{"compound": "WMoIrCu", "space_group": "Pmm2", "system": "at 20 GPa", "method": "PBEsol", "V/N [A^3/atom]": 13.3}
{"compound": "CsPbBr3", "space_group": "P4/mbm", "system": "-2% uniaxial strain along [100]", "observed": "unstrained CsPbBr3 (Pnma): volume 39.66 Å³/atom (293 K, diffraction)", "method": "r2SCAN", "V/N [A^3/atom]": 40.5}
{"compound": "W2VO6", "space_group": "P42/mnm", "method": "HISS", "V/N [A^3/atom]": 10.6}
{"compound": "orthorhombic Ga2B4N3As3", "space_group": "Amm2, No. 38", "method": "r²SCAN+D3(BJ)", "V/N [A^3/atom]": 15.0}